Calculated properties

PBEsol run on ordered Mg₀.₅Zn₀.₅PbS₂ (space group I4̄) (remark: doubtful: the cell's symmetry or starting geometry may have kept it from a lower structure) finished: orientationally averaged effective hole mass (harmonic average) = 0.756 m_0
PBEsol run on CdIn₂O₄ (space group R3m) finished: atomic volume = 13.8 A^3/atom [observed: CdIn2O4 (Fd-3m): volume = 13.75 Å³/atom (diffraction)]
SevenNet-l3i5 (machine-learned potential) run on YIn₃AlN₅ (space group Imm2) finished: lowest zone-centre optic mode frequency (negative when imaginary) = 67.89 cm^-1
LDA run on Sc₂Fe₂CSn₂ (space group C2/m), spins ferromagnetic (remark: doubtful: it includes the strain energy of another functional's geometry) finished: E_f = -0.36 eV/atom
WC run on TiReFe₄ (space group F4̄3m) finished: mean density of states in a window of roughly ±0.2 eV centred on EF = 1.662 states/eV per atom, spin polarisation of the electronic states near the Fermi level = -5.88 %, largest atomic spin magnetic moment = 1.636 Bohr magnetons
LAK run on Ce₂AsCl₂I (space group P4mm), +3% uniaxial strain along [001] finished: total magnetic moment per atom = 0.33 μB/atom
rev-vdW-DF2 run on TaMo₃S₂Se₄Te₂ (space group P3m1) finished: atomic volume = 21.0 A^3/atom
r2SCAN run on ordered Mg₀.₆Hg₀.₄S (space group I4̄m2), on the lattice of Mg3Hg2Se5 finished: Debye temperature derived from elastic moduli = 249.7 K
HSE06 run on K₂NaZrOF₅ (space group I4mm) finished: computed band gap = 6.73 eV
PBEsol run on Ti₄AuAsO₂ (space group P6̄m2) finished: atomic volume = 12.9 A^3/atom
PBEsol run on As₄GeS₈ (space group F4̄3m) finished: orientationally averaged effective hole mass (harmonic average) = 0.628 m_0, Hill-averaged shear modulus GH = 9.83 GPa, VRH Young's modulus = 27.50 GPa, stiffness matrix element C11 = 56.12 GPa, stiffness matrix element C12 = 40.00 GPa
LDA run on ordered Ga₀.₈Al₀.₂Sb (space group Cm), -1.6% biaxial strain in the (11-20) plane finished: strain energy per atom = 5.399 meV atom⁻¹, half-trace of the in-plane stress tensor (compression negative) = -1.972 GPa